Simulation summary

When the (110) surface plane of AlAs (film 4.1 angstroms in thickness) is calculated with DFT (PBE), the average nearest-neighbor distance is 2.416 Å, the film thickness measured between the outermost atomic centers is 2.488 Å and the minimum nearest-neighbour distance is 2.416 Å. We ran DFT (PBEsol) on the (110) surface plane of Mn2FeNi (space group P4mm, #99) (film 3.5 angstroms in thickness) and found that its surface energy σ is 3.03 J m⁻². We ran DFT (PBEsol) on the (001) surface plane of Si (H-terminated 16.3 Å slab) and found that its ionization potential (IP) is 4.84 eV. When chalcostibite CuSbS2 (space group Pnma) is calculated with r2SCAN meta-GGA, the volume is 21.0 Å³ per atom. As measured, it has a volume of 20.70 Å³/atom (diffraction). When Sc-site Hf (Hf(Sc)) in YSc2InN4 (space group I4/mmm, #139) (substituted fraction x = 1/8) is calculated with DFT (PBEsol), the energy of substitution is 0.07 eV. We ran revPBE on the (11-20) surface plane of MnVN2 (space group R-3m, #166) (film 7.2 angstroms in thickness) and found that its net magnetization is 0.80 μ_B/atom. When VO2(B) (space group C2/m, #12) is calculated with HSE03, the net magnetization is 0.33 μ_B/atom. We ran DFT (PBEsol) on GaBAl2N4 (space group Pm, #6) and found that its density is 4.173 g cm⁻³, its average nearest-neighbor distance is 1.737 Å, its unit-cell parameter a is 4.855 Å, its unit-cell edge length b is 2.998 Å, its lattice constant c is 5.210 Å and its conventional-cell β is 90.19 deg.